Computed values

DFT (r2SCAN) run on InY2Ge2 in P4/mbm, tetragonal finished: mean atomic volume = 22.8 Å3/atom
vdW-DF-cx run on ZrMo2O8 in C2/m finished: mean atomic volume = 14.9 Å3/atom; vs experiment: ZrMo2O8 (C2/c): volume 13.00 Å³/atom (diffraction)
DFT (r2SCAN) run on CrMn8Ni9Al18 in C2/m finished: K0 = 121 GPa
DFT (r2SCAN) run on Ti4CdN3 in P6_3/mmc, hexagonal finished: net spin moment = 0.00 Bohr magnetons per atom
DFT (r2SCAN) run on Ti16C5N3 in R-3m, rhombohedral finished: E_f = -0.98 eV/atom
DFT (r2SCAN) run on Zn2CdO3 in Cmc2_1, orthorhombic finished: ion-clamped dielectric constant (r²SCAN) = 5.19
r²SCAN+rVV10, without spin-orbit coupling, averaged at 300 K, over all directions run on trigonal MnBi2Se4 finished: avg. mh* = 0.53 m_e
hybrid DFT (HSE06) run on SbN9 in R-3, rhombohedral finished: calculated band-gap energy = 3.64 eV
r²SCAN+rVV10 run on Ga3GeAs4 in I-42m, tetragonal finished: relative area of the {001} form in the equilibrium morphology = 5.8 %
hybrid DFT (HSE06) run on CdAg2SiS4 in I-42m, tetragonal finished: calculated band-gap energy = 2.10 eV; vs experiment: CdAg2SiS4 (Pmn21): band gap 2.56 eV (powder, diffuse reflectance)
DFT (r2SCAN) run on AlZnAsSe in Pmn2_1, orthorhombic finished: calculated band-gap energy = 2.11 eV
DFT (r2SCAN) run on CrCu16Ca7S16(20-1) slab in C2/m, monoclinic finished: E_surf = 0.37 J/m^2